A thin (001)-oriented layer of Te (thickness ≈ 10 Å, Se substituted for the outermost Te) was studied in r²SCAN, where its work function equals 5.69 eV.
TiMoN [Imma] was studied in SevenNet-l3i5 (machine-learned potential), where its bulk modulus equals 228 GPa.
Within revPBE, a (100) slab of LaCuSbO [P4/nmm, #129] (film thickness 8.2 Å) is found to have a work function of 2.69 eV.
Within DFT-LDA, a sheet of LuNbS6 [Pm] (2 layers) (remark: doubtful) is found to have a work function of 6.04 eV.
Within GGA-PBEsol, the (010) surface of CoNiGeSi [Pmc21] (5.8 Å film) is found to have a near-Fermi-level density of states (DOS, window half-width ≈ 0.2 eV) of 0.501 states/eV per atom.
Within GGA-PBEsol, Tl2AlInSe4 (thallium aluminum indium selenide) [I-42m, #121] is found to have a bulk modulus of 32 GPa.
Within WC, wurtzite BAs [P6_3mc, #186] is found to have a calculated band gap of 1.04 eV. In the lab, BAs (F-43m) shows a band gap of 1.8 eV (approximate value).
A silver substitutional on germanium in spinel GeFe2O4 (on 1 of 4 sublattice sites) was studied in DFT-LDA (remark: doubtful: it includes the strain energy of another functional's geometry), where its energy of substitution equals 2.86 eV.
Within GGA-PBEsol, a (100) slab of Hf4AuZn intermetallic [C2/m, #12] (film thickness 17.0 Å) is found to have a γ_surf of 2.76 J m⁻².
A niobium substitutional on hafnium in HfWO4 (hafnium tungsten oxide) [P4/mmm, #123] (on 1 of 4 sublattice sites) was studied in GGA-PBEsol, where its near-Fermi-level density of states (DOS, window half-width ≈ 0.4 eV) equals 0.766 states/eV per atom.
InGaAl2Sb4 (indium gallium aluminum antimonide) [I-42m, #121] was studied in PET-OMat-S (machine-learned potential), where its aggregate compressional wave velocity VP equals 4.069 km s⁻¹, its polycrystalline transverse sound velocity equals 2.295 km s⁻¹ and its elastic Debye temperature θD equals 240.4 K.
A (010) slab of In2Ga2AlAs5 (indium gallium aluminum arsenide) [Cm, #8] (film thickness 8.2 Å) was studied in GGA-PBEsol, where its electron affinity χ equals 3.97 eV.
Within SevenNet-0 (machine-learned potential), fergusonite LaNbO4 [C2/c] (remark: doubtful: this method may have relaxed the cell to another structure than the given one) is found to have a bulk modulus of 106 GPa. When it is measured, the bulk modulus is 111 GPa.
Within r²SCAN, a (100) slab of baddeleyite-type TiO2 (film thickness 9.4 Å) is found to have an electron affinity χ of 5.20 eV. Experimentally, TiO2 (phase not stated) has an electron affinity of 4 eV.
W2SSe3 [C2/m, #12] was studied in GLLB-SC, where its hole effective mass (harmonic mean over directions) equals 0.877 m_0.
Within GGA-PBE, the (100) surface of ScInN2 [C2/m] (4.8 Å film) (remark: doubtful: it includes the strain energy of another functional's geometry) is found to have a γ_surf of 2.08 J m⁻².
A thin (010)-oriented layer of TiPtSi2 (titanium platinum silicide) (thickness t ≈ 13 Å (ordered-cell indices), Ir substitution at the outermost Pt sites) was studied in GGA-PBE, where its calculated band gap equals 0.00 eV.
Within MS2, Ti2NbVO8 (titanium niobium vanadium oxide) [C222, #21] (remark: doubtful: it includes the strain energy of another functional's geometry) is found to have an alloy formation enthalpy from the I-4m2 parent compounds TiVO4 and TiNbO4 of -93.65 meV/atom.
A (10-10) slab of InAlO3 (indium aluminum oxide) [P6_3/mmc, #194] (film thickness 11.3 Å) was studied in HSE, where its calculated band gap equals 2.82 eV.
Hf3ZrO8 (hafnium zirconium oxide) [Pmm2, #25] was studied in r²SCAN, where its calculated largest eigenvalue gap in the neighborhood of the Fermi level equals 4.995 eV and its calculated ε(lowest unoccupied) − ε(highest occupied) equals 4.995 eV.
Ru5Rh2 intermetallic [C2/m, #12] was studied in r²SCAN, where its near-Fermi-level density of states (DOS, window half-width ≈ 0.2 eV) equals 1.018 states/eV per atom.
Ti [Im-3m] was studied in r²SCAN, where its atomic volume equals 17.2 A^3/atom. In experiments on it, the volume is 17.68 Å³/atom (298 K, diffraction).
A (110) slab of CaC2-type SrC2 (film thickness 11.6 Å) was studied in r²SCAN, where its calculated direct gap Eg,dir equals 2.398 eV.
Within GGA-PBE, the (11-20) surface of Li4AgCuSb2 [R3m] (4.6 Å film) is found to have a γ_surf of 0.45 J m⁻².
A (010) slab of Zn3S2Se [Imm2, #44] (film thickness 5.8 Å) was studied in HSE06@PBE, where its E_vac − E_VBM equals 6.44 eV.
A (11-20) slab of NiAgIn3 intermetallic [P3m1, #156] (film thickness 9.3 Å) was studied in GGA-PBEsol (remark: doubtful: it includes the strain energy of another functional's geometry), where its γ_surf equals 0.82 J m⁻².
Within r²SCAN, V6BiSb3 (vanadium bismuth antimonide) [R3m, #160] is found to have a near-Fermi-level density of states (DOS, window half-width ≈ 0.4 eV) of 0.764 states/eV per atom.
A 2D sheet of MgAl2H8 (magnesium aluminum hydride) was studied in PBE+D3(BJ), where its calculated largest eigenvalue gap in the neighborhood of the Fermi level equals 4.672 eV and its calculated ε(lowest unoccupied) − ε(highest occupied) equals 4.672 eV.
A neutral niobium interstitial in Ba3Sr2Ta2Nb2O15 [P3m1, #156] (24-atom cell, chemical potentials of the pure elements) was studied in GGA-PBE (remark: doubtful: it includes the strain energy of another functional's geometry), where its defect formation enthalpy ΔHf equals 2.66 eV.
4H-NbSe2 [P-6m2, #187] was studied in PBE+D3(BJ) (remark: doubtful), where its near-Fermi-level density of states (DOS, window half-width ≈ 0.4 eV) equals 0.703 states/eV per atom.
PdSb2 [Pa-3] was studied in GGA-PBEsol, where its lattice parameter along the a axis equals 6.470 angstrom, its theoretical density equals 8.584 g cm⁻³, its average distance from each atom to its closest neighbor equals 2.678 angstrom and its closest atom–atom distance equals 2.678 angstrom. Experimentally, it has a = 6.45 Å (C2 (pyrite type), diffraction) and a density of 8.625 g/cm³ (pyrite, 298 K).
A (0001) slab of dhcp Al [P6_3/mmc, #194] (film thickness 7.1 Å) was studied in DFT-LDA, where its work function equals 3.94 eV. Experiment gives Al (phase not stated) a work function of 4.28 eV (electrode, literature value used for barrier calculation).